Relaxed structures from a DFT study of interstitial Fe in ZrO2 (P42/nmc)

They can include metastable forms and reference structures, such as a clean host or a free molecule. Learned potentials proposed many of the starting structures, and made any amorphous part.

A periodic cell (FeO40Zr20, charge +2, net moment 4 μB), relaxed in DD-RSH-CAM with forces of up to 0.13 eV/Å left:
61
Lattice="3.6008 7.2017 -5.2272 3.6008 7.2017 5.2272 7.2017 -3.6008 -5.2272" pbc="T T T"
O 9.903 2.728 -8.122
O 8.105 4.495 -7.6
Zr 9.945 4.485 -6.567
Zr 6.313 4.487 -6.537
O 6.258 6.256 -5.568
O 6.267 2.67 -5.511
O 9.937 2.724 -5.51
O 9.865 6.294 -5.472
O 13.596 9.875 -5.52
O 8.099 0.95 -5.02
O 4.485 4.407 -5.047
O 8.105 4.449 -5.016
O 11.65 8.151 -4.99
O 7.944 8.086 -4.757
Zr 7.968 -0.748 -3.95
Zr 8.107 2.698 -3.951
Zr 4.403 6.103 -4.016
Zr 8.206 10.09 -4.015
Zr 4.533 2.677 -3.861
Zr 8.242 6.144 -3.944
Zr 11.735 6.393 -3.899
Zr 11.707 9.896 -3.906
Fe 6.301 8.099 -3.496
O 6.293 6.177 -3.013
O 6.315 10.02 -3.017
O 6.278 -0.917 -2.854
O 9.87 2.642 -2.886
O 2.692 2.663 -2.905
O 6.341 2.751 -2.887
O 9.933 6.314 -2.854
O 9.907 9.867 -2.896
O 8.069 0.869 -2.388
O 4.475 4.487 -2.424
O 8.143 4.527 -2.384
O 11.707 8.102 -2.375
O 8.135 11.705 -2.426
O 4.54 0.962 -2.224
O 4.618 8.136 -2.183
O 7.992 8.059 -2.18
Zr 6.289 4.503 -1.392
Zr 6.322 11.689 -1.392
Zr 2.705 0.897 -1.317
Zr 6.334 0.893 -1.292
Zr 2.695 4.508 -1.31
Zr 9.881 4.5 -1.287
Zr 9.87 8.111 -1.341
Zr 6.305 8.096 -0.926
O 2.732 2.738 -0.342
O 6.211 2.718 -0.293
O 6.369 6.219 -0.238
O 9.944 6.302 -0.245
O 6.235 9.973 -0.243
O 8.159 4.443 0.24
O 4.514 4.585 0.182
O 4.548 8.116 0.409
O 8.054 8.078 0.413
O 1.049 0.908 0.469
Zr 8.076 6.2 1.33
Zr 4.476 6.317 1.367
O 6.317 6.329 2.326
O 4.47 8.033 2.999

A periodic cell (FeO40Zr20, charge +3, net moment 3 μB), relaxed in DD-RSH-CAM with forces of up to 0.24 eV/Å left:
61
Lattice="3.6008 7.2017 -5.2272 3.6008 7.2017 5.2272 7.2017 -3.6008 -5.2272" pbc="T T T"
O 9.895 2.726 -8.133
O 8.087 4.477 -7.677
Zr 6.285 4.479 -6.598
Zr 9.914 4.465 -6.587
O 6.362 6.211 -5.621
O 6.247 2.684 -5.534
O 9.957 2.699 -5.505
O 9.866 6.307 -5.515
O 13.658 9.961 -5.516
O 8.05 0.958 -5.078
O 4.49 4.436 -5.065
O 8.149 4.407 -5.11
O 11.694 8.19 -5.039
O 7.901 8.097 -4.761
O 4.934 8.104 -4.614
Zr 8.219 6.126 -4.082
Zr 7.981 -0.733 -4.001
Zr 8.094 2.692 -4.001
Zr 4.409 6.12 -4.003
Zr 4.541 2.686 -3.884
Zr 11.732 6.446 -3.883
Zr 11.684 9.916 -3.911
Fe 6.353 8.1 -3.351
O 6.306 6.299 -3.107
O 6.293 9.9 -3.103
O 6.297 -0.949 -2.893
O 2.71 2.684 -2.913
O 6.348 2.681 -2.896
O 9.836 2.711 -2.871
O 9.875 6.352 -2.891
O 9.877 9.841 -2.917
O 4.528 4.521 -2.456
O 8.055 4.558 -2.495
O 8.064 11.692 -2.453
O 8.128 0.829 -2.442
O 11.69 8.106 -2.405
O 4.545 0.916 -2.256
O 7.861 8.116 -2.173
O 4.617 8.076 -2.084
Zr 6.363 0.88 -1.378
Zr 2.711 4.523 -1.362
Zr 9.79 4.526 -1.413
Zr 2.725 0.903 -1.299
Zr 6.292 4.472 -1.339
Zr 9.846 8.108 -1.348
Zr 6.317 11.771 -1.31
Zr 6.249 8.113 -0.811
O 2.76 2.791 -0.387
O 6.191 2.688 -0.314
O 9.983 6.256 -0.282
O 6.372 6.21 -0.229
O 6.246 10.016 -0.216
O 8.113 4.43 0.157
O 4.546 4.592 0.159
O 8.097 8.069 0.389
O 4.548 8.137 0.497
Zr 4.59 2.881 1.164
Zr 8.062 6.19 1.318
Zr 4.454 6.298 1.373
O 6.29 6.315 2.31
O 4.46 8.071 3.088

A periodic cell (FeO40Zr20, charge +3, net moment 5 μB), relaxed in DD-RSH-CAM with forces of up to 0.16 eV/Å left:
61
Lattice="3.6008 7.2017 -5.2272 3.6008 7.2017 5.2272 7.2017 -3.6008 -5.2272" pbc="T T T"
O 9.912 2.745 -8.141
O 8.107 4.484 -7.665
Zr 6.301 4.475 -6.584
Zr 9.952 4.478 -6.6
O 6.348 6.217 -5.607
O 6.252 2.676 -5.526
O 9.973 2.721 -5.525
O 9.851 6.317 -5.512
O 13.645 9.919 -5.534
O 8.075 0.968 -5.089
O 4.503 4.421 -5.076
O 8.153 4.404 -5.113
O 11.676 8.187 -5.05
O 4.837 8.103 -4.687
O 7.806 8.096 -4.685
Zr 7.989 -0.712 -4.019
Zr 8.098 2.693 -3.994
Zr 4.409 6.094 -4.023
Zr 8.211 6.086 -4.049
Zr 4.542 2.703 -3.866
Zr 11.715 6.451 -3.889
Zr 11.69 9.907 -3.909
Fe 6.325 8.096 -3.441
O 6.308 6.198 -3.071
O 6.296 9.995 -3.065
O 6.326 -0.968 -2.891
O 2.692 2.666 -2.906
O 6.348 2.709 -2.893
O 9.848 2.685 -2.888
O 9.871 6.352 -2.891
O 9.878 9.858 -2.918
O 8.104 0.862 -2.462
O 4.494 4.496 -2.46
O 8.095 4.528 -2.482
O 8.103 11.711 -2.461
O 11.69 8.113 -2.421
O 4.554 0.925 -2.211
O 4.718 8.073 -2.125
O 7.872 8.124 -2.12
Zr 6.38 0.896 -1.37
Zr 2.696 4.523 -1.353
Zr 6.287 4.491 -1.373
Zr 9.815 4.509 -1.378
Zr 9.824 8.115 -1.361
Zr 6.318 11.73 -1.367
Zr 2.707 0.9 -1.328
Zr 6.288 8.112 -0.741
O 2.745 2.782 -0.376
O 6.165 2.691 -0.313
O 9.958 6.277 -0.281
O 6.391 6.198 -0.217
O 6.239 10.026 -0.203
O 4.534 4.607 0.149
O 8.126 4.417 0.166
O 8.088 8.072 0.441
O 4.537 8.144 0.465
Zr 4.581 2.926 1.181
Zr 8.081 6.168 1.328
Zr 4.454 6.306 1.367
O 6.305 6.331 2.313
O 4.454 8.057 3.044

A periodic cell (FeO40Zr20, charge +3, net moment 5 μB), relaxed in DD-RSH-CAM with forces of up to 0.16 eV/Å left:
61
Lattice="3.6008 7.2017 -5.2272 3.6008 7.2017 5.2272 7.2017 -3.6008 -5.2272" pbc="T T T"
O 9.941 2.77 -8.145
O 8.096 4.472 -7.656
Zr 6.3 4.46 -6.563
Zr 9.969 4.493 -6.606
O 6.227 6.213 -5.617
O 6.285 2.657 -5.527
O 9.926 2.744 -5.522
O 9.856 6.324 -5.501
O 13.668 9.893 -5.547
O 8.095 0.959 -5.096
O 4.493 4.36 -5.088
O 8.116 4.441 -5.097
O 11.652 8.206 -5.053
O 4.825 8.125 -4.686
O 7.785 8.078 -4.688
Zr 4.435 6.059 -4.077
Zr 7.978 -0.709 -4.008
Zr 8.101 2.7 -4.018
Zr 8.229 6.108 -4.009
Zr 11.719 6.465 -3.917
Zr 11.709 9.902 -3.884
Zr 4.548 2.679 -3.827
Fe 6.306 8.102 -3.423
O 6.3 6.191 -3.075
O 6.307 10.014 -3.079
O 6.315 -0.976 -2.882
O 2.678 2.622 -2.925
O 6.364 2.732 -2.894
O 9.838 2.666 -2.891
O 9.893 6.373 -2.883
O 9.871 9.833 -2.922
O 8.092 0.854 -2.462
O 4.487 4.484 -2.469
O 8.115 4.544 -2.463
O 8.119 11.718 -2.47
O 11.716 8.13 -2.431
O 4.561 0.968 -2.191
O 4.736 8.112 -2.11
O 7.873 8.095 -2.111
Zr 6.384 0.906 -1.356
Zr 6.283 4.493 -1.397
Zr 9.821 4.494 -1.354
Zr 9.839 8.109 -1.376
Zr 6.324 11.712 -1.396
Zr 2.703 0.901 -1.335
Zr 2.705 4.544 -1.335
Zr 6.302 8.101 -0.721
O 2.784 2.789 -0.393
O 6.136 2.71 -0.325
O 9.956 6.276 -0.275
O 6.42 6.18 -0.22
O 6.19 10.023 -0.219
O 4.516 4.642 0.14
O 8.155 4.397 0.176
O 4.525 8.134 0.462
O 8.086 8.07 0.457
Zr 4.573 2.941 1.151
Zr 8.09 6.142 1.313
Zr 4.454 6.323 1.405
O 6.327 6.367 2.304
O 4.444 8.018 3.044

A periodic cell (FeO40Zr20, charge +5, net moment 3 μB), relaxed in DD-RSH-CAM with forces of up to 0.22 eV/Å left:
61
Lattice="3.6008 7.2017 -5.2272 3.6008 7.2017 5.2272 7.2017 -3.6008 -5.2272" pbc="T T T"
O 10.021 2.77 -8.004
O 8.129 4.457 -7.61
Zr 6.299 4.357 -6.551
Zr 9.957 4.579 -6.521
O 6.267 2.621 -5.411
O 9.982 2.787 -5.38
O 6.316 6.078 -5.437
O 9.887 6.347 -5.392
O 13.642 9.942 -5.4
O 8.137 0.915 -5.091
O 4.484 4.375 -5.052
O 8.156 4.398 -5.04
O 11.704 8.205 -5.034
O 7.878 8.087 -4.843
O 4.918 8.102 -4.703
Zr 4.515 6.069 -4.013
Zr 8.16 6.108 -4.015
Zr 7.855 -0.785 -3.914
Zr 4.626 2.61 -3.901
Zr 8.115 2.644 -3.942
Zr 11.616 6.468 -3.949
Zr 11.803 9.931 -3.855
Zr 8.34 10.01 -3.932
Fe 6.332 8.237 -3.44
O 6.307 6.485 -2.932
O 6.192 -0.924 -2.776
O 2.687 2.635 -2.841
O 6.36 2.617 -2.815
O 9.802 2.646 -2.769
O 9.833 6.42 -2.804
O 10.007 9.854 -2.784
O 4.581 4.521 -2.469
O 8.115 0.752 -2.393
O 8.027 4.572 -2.435
O 11.766 8.128 -2.436
O 8.067 11.617 -2.404
O 4.5 0.875 -2.315
O 7.817 8.484 -2.234
O 4.644 8.469 -2.131
Zr 6.316 0.906 -1.356
O 2.691 2.689 -1.412
Zr 9.781 4.503 -1.36
Zr 2.692 0.583 -1.329
Zr 2.777 4.779 -1.34
Zr 9.964 8.079 -1.316
Zr 6.273 4.447 -1.246
Zr 6.301 11.777 -1.228
Zr 6.25 8.09 -0.825
O 6.224 2.687 -0.217
O 9.975 6.242 -0.211
O 6.256 6.191 -0.127
O 6.233 9.975 -0.095
O 8.113 4.445 0.207
O 4.415 4.489 0.16
O 8.081 8.018 0.333
O 4.52 8.129 0.469
Zr 8.033 6.192 1.366
Zr 4.406 6.277 1.408
O 2.695 2.804 1.539
O 6.275 6.231 2.435
O 4.419 7.936 3.051

A periodic cell (FeO40Zr20, charge +5, net moment 5 μB), relaxed in DD-RSH-CAM:
61
Lattice="3.6008 7.2017 -5.2272 3.6008 7.2017 5.2272 7.2017 -3.6008 -5.2272" pbc="T T T"
O 10.029 2.782 -8.009
O 8.148 4.457 -7.597
Zr 6.315 4.356 -6.542
Zr 9.991 4.591 -6.528
O 6.261 2.621 -5.409
O 9.987 2.799 -5.39
O 6.307 6.087 -5.435
O 9.863 6.358 -5.398
O 13.635 9.911 -5.411
O 8.138 0.933 -5.121
O 4.491 4.367 -5.064
O 11.686 8.21 -5.053
O 8.153 4.394 -5.044
O 4.85 8.101 -4.765
O 7.767 8.098 -4.769
Zr 7.881 -0.756 -3.953
Zr 4.509 6.043 -4.018
Zr 8.149 6.068 -3.983
Zr 11.601 6.484 -3.952
Zr 4.632 2.636 -3.873
Zr 8.124 2.643 -3.942
Zr 11.799 9.927 -3.858
Zr 8.314 10.06 -3.927
Fe 6.314 8.213 -3.48
O 6.307 6.362 -2.891
O 6.246 -0.954 -2.784
O 2.672 2.601 -2.839
O 6.372 2.639 -2.814
O 9.817 2.616 -2.777
O 9.824 6.425 -2.812
O 10.002 9.869 -2.794
O 4.539 4.479 -2.48
O 11.76 8.13 -2.454
O 8.104 0.779 -2.412
O 8.077 4.533 -2.425
O 8.093 11.633 -2.406
O 4.521 0.862 -2.26
O 4.757 8.449 -2.165
O 7.838 8.474 -2.164
Zr 2.681 0.579 -1.352
Zr 6.35 0.925 -1.353
O 2.667 2.683 -1.418
Zr 6.268 4.477 -1.279
Zr 9.813 4.496 -1.329
Zr 2.756 4.782 -1.334
Zr 9.918 8.095 -1.341
Zr 6.304 11.76 -1.265
Zr 6.288 8.092 -0.746
O 6.187 2.693 -0.226
O 9.952 6.264 -0.222
O 6.28 6.187 -0.106
O 6.225 9.986 -0.071
O 4.421 4.517 0.137
O 8.121 4.436 0.214
O 8.074 8.023 0.404
O 4.5 8.143 0.44
Zr 8.062 6.169 1.387
Zr 4.404 6.285 1.401
O 2.693 2.902 1.561
O 6.286 6.232 2.426
O 4.416 7.926 3.01

A periodic cell (FeO40Zr20, charge +6, net moment 4 μB), relaxed in HSE06 with forces of up to 0.14 eV/Å left:
61
Lattice="3.6008 7.2017 -5.2272 3.6008 7.2017 5.2272 7.2017 -3.6008 -5.2272" pbc="T T T"
O 10.063 2.808 -7.975
O 8.117 4.429 -7.638
Zr 6.29 4.344 -6.554
Zr 9.949 4.574 -6.512
O 6.292 2.621 -5.378
O 6.311 6.067 -5.42
O 9.876 6.366 -5.374
O 13.658 9.951 -5.367
O 9.972 2.768 -5.344
O 8.135 0.9 -5.125
O 4.483 4.355 -5.086
O 8.179 4.405 -5.083
O 11.704 8.221 -5.067
O 7.81 8.094 -4.821
O 4.945 8.097 -4.694
Zr 8.115 2.658 -3.952
Zr 4.529 6.042 -4.022
Zr 8.164 6.104 -4.027
Zr 11.615 6.486 -3.951
Zr 7.828 -0.793 -3.908
Zr 4.632 2.596 -3.889
Zr 8.356 10.029 -3.934
Zr 11.829 9.939 -3.837
Fe 6.326 8.283 -3.469
O 6.313 6.548 -2.903
O 2.687 2.594 -2.833
O 6.377 2.608 -2.792
O 9.805 6.47 -2.772
O 9.997 9.792 -2.757
O 6.187 -0.954 -2.749
O 9.785 2.649 -2.727
O 4.6 4.506 -2.497
O 8.013 4.575 -2.483
O 11.825 8.123 -2.463
O 8.133 0.734 -2.424
O 8.059 11.617 -2.429
O 4.516 0.857 -2.323
O 7.65 8.609 -2.268
O 4.701 8.53 -2.149
Zr 2.702 0.58 -1.352
Zr 6.36 0.903 -1.371
O 2.694 2.68 -1.405
Zr 9.761 4.502 -1.373
Zr 2.819 4.773 -1.327
Zr 10.08 8.069 -1.284
Zr 6.284 4.424 -1.229
Zr 6.298 11.781 -1.205
Zr 6.213 8.082 -0.754
O 6.215 2.665 -0.204
O 9.967 6.224 -0.182
O 6.25 6.175 -0.107
O 6.211 9.976 -0.042
O 4.426 4.488 0.138
O 8.101 4.428 0.168
O 8.081 8.014 0.304
O 4.468 8.13 0.457
O 2.684 2.832 1.428
Zr 8.029 6.183 1.357
Zr 4.386 6.266 1.43
O 6.271 6.215 2.436
O 4.411 7.941 3.051

A periodic cell (FeO40Zr20, charge +5, net moment 5 μB), relaxed in HSE06 with forces of up to 0.16 eV/Å left:
61
Lattice="3.6008 7.2017 -5.2272 3.6008 7.2017 5.2272 7.2017 -3.6008 -5.2272" pbc="T T T"
O 10.042 2.799 -7.992
O 8.143 4.452 -7.609
Zr 6.317 4.357 -6.545
Zr 9.993 4.592 -6.517
O 6.269 2.627 -5.395
O 9.973 2.794 -5.364
O 6.306 6.087 -5.418
O 9.865 6.367 -5.389
O 13.634 9.917 -5.399
O 8.14 0.925 -5.132
O 4.487 4.368 -5.08
O 8.155 4.402 -5.056
O 11.689 8.214 -5.069
O 4.836 8.104 -4.777
O 7.778 8.102 -4.782
Zr 7.874 -0.764 -3.951
Zr 4.514 6.046 -4.018
Zr 8.147 6.077 -3.981
Zr 11.605 6.487 -3.957
Zr 4.627 2.639 -3.877
Zr 8.123 2.643 -3.944
Zr 11.812 9.933 -3.855
Zr 8.324 10.053 -3.929
Fe 6.314 8.224 -3.481
O 6.304 6.359 -2.863
O 6.241 -0.964 -2.774
O 2.669 2.577 -2.829
O 6.368 2.645 -2.807
O 9.814 2.614 -2.762
O 9.823 6.431 -2.8
O 10.007 9.853 -2.788
O 4.532 4.466 -2.491
O 11.775 8.126 -2.47
O 8.103 0.776 -2.424
O 8.076 4.53 -2.439
O 8.094 11.634 -2.413
O 4.522 0.85 -2.268
O 4.751 8.459 -2.169
O 7.853 8.476 -2.17
Zr 6.353 0.929 -1.354
O 2.666 2.684 -1.402
Zr 2.681 0.583 -1.348
Zr 6.269 4.476 -1.281
Zr 9.809 4.498 -1.331
Zr 2.756 4.784 -1.324
Zr 9.921 8.095 -1.34
Zr 6.304 11.766 -1.267
Zr 6.289 8.086 -0.756
O 6.194 2.69 -0.223
O 9.939 6.262 -0.211
O 6.274 6.185 -0.097
O 6.224 9.982 -0.066
O 4.421 4.511 0.128
O 8.113 4.435 0.197
O 8.085 8.023 0.389
O 4.485 8.139 0.426
Zr 8.059 6.17 1.384
Zr 4.405 6.281 1.407
O 2.695 2.92 1.559
O 6.284 6.223 2.436
O 4.412 7.93 3

A periodic cell (FeO40Zr20, charge +3, net moment 5 μB), relaxed in HSE06 with forces of up to 0.20 eV/Å left:
61
Lattice="3.6008 7.2017 -5.2272 3.6008 7.2017 5.2272 7.2017 -3.6008 -5.2272" pbc="T T T"
O 9.919 2.754 -8.132
O 8.109 4.485 -7.667
Zr 6.309 4.472 -6.578
Zr 9.971 4.485 -6.588
O 6.318 6.214 -5.584
O 6.243 2.684 -5.511
O 9.964 2.716 -5.511
O 9.851 6.326 -5.504
O 13.643 9.918 -5.528
O 8.058 0.985 -5.12
O 4.489 4.411 -5.091
O 8.148 4.416 -5.119
O 11.683 8.181 -5.071
O 4.815 8.1 -4.706
O 7.791 8.102 -4.707
Zr 8.004 -0.7 -4.043
Zr 8.105 2.7 -3.992
Zr 4.418 6.09 -4.03
Zr 8.205 6.1 -4.042
Zr 4.544 2.699 -3.865
Zr 11.715 6.442 -3.89
Zr 11.706 9.901 -3.918
Fe 6.303 8.102 -3.432
O 6.31 6.194 -3.041
O 6.297 10.009 -3.043
O 6.34 -0.974 -2.883
O 2.697 2.648 -2.903
O 6.352 2.716 -2.881
O 9.857 2.683 -2.88
O 9.867 6.377 -2.883
O 9.891 9.847 -2.905
O 8.107 0.876 -2.487
O 4.496 4.487 -2.466
O 8.102 4.523 -2.486
O 8.114 11.714 -2.466
O 11.702 8.117 -2.44
O 4.557 0.925 -2.207
O 4.722 8.067 -2.132
O 7.886 8.136 -2.132
Zr 6.391 0.894 -1.377
Zr 2.699 4.528 -1.352
Zr 6.287 4.481 -1.369
Zr 9.818 4.505 -1.376
Zr 9.839 8.116 -1.362
Zr 6.322 11.722 -1.369
Zr 2.703 0.9 -1.332
Zr 6.303 8.101 -0.747
O 2.685 2.787 -0.358
O 6.166 2.683 -0.302
O 9.96 6.274 -0.276
O 6.369 6.189 -0.193
O 6.236 10.012 -0.195
O 4.514 4.589 0.137
O 8.125 4.42 0.157
O 4.51 8.14 0.438
O 8.097 8.062 0.438
Zr 4.59 2.909 1.198
Zr 8.095 6.16 1.337
Zr 4.464 6.3 1.362
O 6.309 6.352 2.325
O 4.45 8.077 3.022

A periodic cell (FeO40Zr20, charge -2, net moment 2 μB), relaxed in HSE06 with forces of up to 0.11 eV/Å left:
61
Lattice="3.6008 7.2017 -5.2272 3.6008 7.2017 5.2272 7.2017 -3.6008 -5.2272" pbc="T T T"
O 9.919 2.732 -8.199
O 8.148 4.512 -7.623
Zr 6.348 4.449 -6.602
Zr 9.948 4.467 -6.631
O 9.978 2.711 -5.58
O 6.318 6.2 -5.558
O 13.254 9.872 -5.633
O 6.211 2.683 -5.52
O 9.873 6.2 -5.541
O 4.468 4.548 -5.057
O 8.082 0.908 -5.004
O 8.074 4.374 -5.046
O 11.512 8.073 -4.907
O 8.269 8.077 -4.829
Zr 8.214 -0.984 -3.982
Zr 8.154 6.144 -4.021
Zr 4.633 6.376 -3.97
Zr 11.748 9.922 -4.017
Zr 8.075 2.623 -3.897
Zr 4.48 2.849 -3.931
Zr 11.73 6.32 -3.872
Zr 8.174 9.975 -3.95
Fe 6.493 8.076 -3.435
O 9.939 2.643 -2.983
O 6.361 -0.935 -2.912
O 2.72 2.73 -2.873
O 6.252 2.666 -2.916
O 6.406 6.059 -2.903
O 9.887 6.293 -2.892
O 9.961 9.927 -2.914
O 6.355 10.108 -2.88
O 8.117 4.372 -2.408
O 4.508 4.505 -2.395
O 11.721 8.089 -2.363
O 8.159 11.723 -2.405
O 8.088 0.964 -2.333
O 4.612 8.08 -2.33
O 4.479 0.758 -2.168
O 8.091 8.218 -2.177
Zr 2.732 4.541 -1.363
Zr 6.352 11.744 -1.398
Zr 6.305 0.859 -1.277
Zr 6.331 4.514 -1.335
Zr 9.888 4.55 -1.35
Zr 9.945 8.122 -1.335
Zr 2.676 0.895 -1.143
Zr 6.333 8.171 -1.009
O 6.283 2.72 -0.324
O 2.691 2.788 -0.318
O 6.274 6.291 -0.265
O 9.696 6.39 -0.334
O 6.225 10.037 -0.203
O 0.477 0.892 0.181
O 4.515 4.524 0.203
O 8.042 4.538 0.238
O 4.535 8.126 0.316
O 7.944 8.172 0.473
Zr 4.558 6.29 1.285
Zr 8.147 6.32 1.36
O 6.313 6.233 2.308
O 4.519 8.109 2.89

A periodic cell (FeO40Zr20, charge +2, net moment 4 μB), relaxed in HSE06 with forces of up to 0.26 eV/Å left:
61
Lattice="3.6008 7.2017 -5.2272 3.6008 7.2017 5.2272 7.2017 -3.6008 -5.2272" pbc="T T T"
O 9.88 2.726 -8.107
O 8.097 4.503 -7.616
Zr 9.924 4.483 -6.561
Zr 6.304 4.497 -6.538
O 6.34 6.259 -5.555
O 6.273 2.689 -5.493
O 9.948 2.71 -5.495
O 9.86 6.306 -5.472
O 13.589 9.904 -5.496
O 8.09 0.948 -5.016
O 4.493 4.442 -5.035
O 8.137 4.435 -5.037
O 11.68 8.149 -5
O 7.978 8.103 -4.787
Zr 4.39 6.137 -3.979
Zr 8.218 6.145 -3.979
Zr 8.196 10.086 -3.99
Zr 7.961 -0.754 -3.944
Zr 4.522 2.691 -3.877
Zr 8.086 2.696 -3.941
Zr 11.719 6.389 -3.883
Zr 11.688 9.915 -3.916
Fe 6.315 8.104 -3.543
O 6.294 6.216 -2.99
O 6.293 9.994 -2.981
O 2.692 2.673 -2.885
O 6.321 2.738 -2.864
O 9.86 2.673 -2.868
O 9.906 6.313 -2.852
O 9.906 9.889 -2.877
O 6.272 -0.918 -2.849
O 8.064 0.874 -2.386
O 4.472 4.511 -2.412
O 8.117 4.528 -2.41
O 11.69 8.1 -2.378
O 8.113 11.707 -2.416
O 4.523 0.933 -2.266
O 4.587 8.108 -2.217
O 8.002 8.105 -2.206
Zr 6.283 4.517 -1.36
Zr 6.304 11.713 -1.358
Zr 2.695 0.901 -1.315
Zr 6.305 0.903 -1.298
Zr 2.676 4.507 -1.311
Zr 9.856 4.51 -1.317
Zr 9.854 8.115 -1.328
Zr 6.293 8.113 -0.976
O 2.752 2.749 -0.321
O 6.223 2.719 -0.268
O 6.357 6.253 -0.23
O 9.95 6.293 -0.243
O 6.269 9.976 -0.218
O 8.122 4.464 0.216
O 4.541 4.588 0.192
O 1.082 0.908 0.438
O 4.529 8.137 0.384
O 8.091 8.088 0.374
Zr 8.062 6.23 1.332
Zr 4.461 6.337 1.354
O 6.293 6.331 2.335
O 4.465 8.062 2.98

A periodic cell (FeO40Zr20, charge +6, net moment 2 μB), relaxed in DD-RSH-CAM with forces of up to 0.21 eV/Å left:
61
Lattice="3.6008 7.2017 -5.2272 3.6008 7.2017 5.2272 7.2017 -3.6008 -5.2272" pbc="T T T"
O 10.055 2.808 -7.979
O 8.116 4.445 -7.612
Zr 6.284 4.35 -6.553
Zr 9.914 4.577 -6.485
O 6.287 2.631 -5.394
O 9.965 2.757 -5.368
O 6.314 6.058 -5.437
O 9.841 6.386 -5.379
O 13.66 9.945 -5.382
O 8.111 0.905 -5.13
O 4.477 4.363 -5.061
O 8.21 4.407 -5.062
O 11.715 8.212 -5.062
O 4.943 8.093 -4.713
O 7.656 8.099 -4.698
Zr 8.126 2.636 -3.954
Zr 4.526 6.058 -4.021
Zr 8.141 6.097 -3.99
Zr 11.613 6.469 -3.953
Zr 7.843 -0.793 -3.94
Zr 4.641 2.616 -3.884
Zr 8.332 10.03 -3.903
Zr 11.824 9.922 -3.828
Fe 6.297 8.277 -3.455
O 6.31 6.55 -2.942
O 6.225 -0.978 -2.757
O 2.698 2.6 -2.84
O 6.381 2.603 -2.8
O 9.8 2.663 -2.751
O 9.814 6.454 -2.789
O 10.009 9.82 -2.765
O 4.6 4.521 -2.484
O 8.011 4.584 -2.451
O 11.812 8.122 -2.46
O 8.146 0.747 -2.442
O 8.062 11.614 -2.417
O 4.517 0.833 -2.253
O 4.84 8.538 -2.243
O 7.707 8.583 -2.239
Zr 6.388 0.895 -1.395
O 2.699 2.677 -1.411
Zr 9.773 4.498 -1.375
Zr 2.678 0.576 -1.345
Zr 2.811 4.765 -1.341
Zr 10.034 8.078 -1.302
Zr 6.268 4.413 -1.204
Zr 6.311 11.773 -1.207
Zr 6.279 8.098 -0.785
O 6.157 2.631 -0.205
O 9.965 6.221 -0.199
O 6.272 6.195 -0.119
O 6.224 9.971 -0.04
O 8.081 4.41 0.198
O 4.439 4.497 0.154
O 8.096 8.018 0.356
O 4.453 8.14 0.385
O 2.685 2.808 1.448
Zr 8.036 6.173 1.374
Zr 4.394 6.289 1.4
O 6.261 6.233 2.422
O 4.414 7.965 3.008

A periodic cell (FeO40Zr20, charge +6, net moment 4 μB), relaxed in DD-RSH-CAM with forces of up to 0.13 eV/Å left:
61
Lattice="3.6008 7.2017 -5.2272 3.6008 7.2017 5.2272 7.2017 -3.6008 -5.2272" pbc="T T T"
O 10.059 2.795 -7.985
O 8.117 4.434 -7.627
Zr 6.288 4.346 -6.559
Zr 9.954 4.575 -6.518
O 6.288 2.622 -5.396
O 9.982 2.767 -5.363
O 6.308 6.068 -5.437
O 9.881 6.362 -5.384
O 13.654 9.941 -5.375
O 8.127 0.909 -5.114
O 4.482 4.352 -5.076
O 8.187 4.404 -5.063
O 11.701 8.225 -5.052
O 7.792 8.088 -4.796
O 4.932 8.096 -4.693
Zr 8.119 2.656 -3.954
Zr 4.525 6.034 -4.024
Zr 8.168 6.098 -4.023
Zr 7.829 -0.78 -3.916
Zr 4.637 2.6 -3.891
Zr 11.617 6.49 -3.949
Zr 8.347 10.029 -3.937
Zr 11.826 9.942 -3.832
Fe 6.31 8.265 -3.467
O 6.313 6.519 -2.924
O 6.197 -0.958 -2.762
O 2.692 2.601 -2.835
O 6.379 2.603 -2.807
O 9.812 6.475 -2.784
O 9.994 9.802 -2.77
O 9.789 2.647 -2.74
O 4.601 4.508 -2.492
O 8.028 4.576 -2.461
O 11.823 8.126 -2.454
O 8.13 0.734 -2.415
O 8.06 11.618 -2.426
O 4.516 0.851 -2.304
O 7.633 8.612 -2.252
O 4.714 8.511 -2.15
Zr 2.7 0.58 -1.357
Zr 6.357 0.903 -1.368
O 2.698 2.68 -1.415
Zr 9.774 4.498 -1.361
Zr 2.824 4.772 -1.336
Zr 10.082 8.077 -1.292
Zr 6.29 4.434 -1.233
Zr 6.297 11.778 -1.205
Zr 6.215 8.092 -0.733
O 6.201 2.67 -0.216
O 9.974 6.234 -0.193
O 6.261 6.178 -0.113
O 6.202 9.984 -0.037
O 4.428 4.489 0.146
O 8.105 4.428 0.185
O 8.069 8.019 0.325
O 4.473 8.131 0.458
O 2.68 2.829 1.426
Zr 8.035 6.181 1.362
Zr 4.382 6.267 1.425
O 6.27 6.224 2.428
O 4.412 7.938 3.054
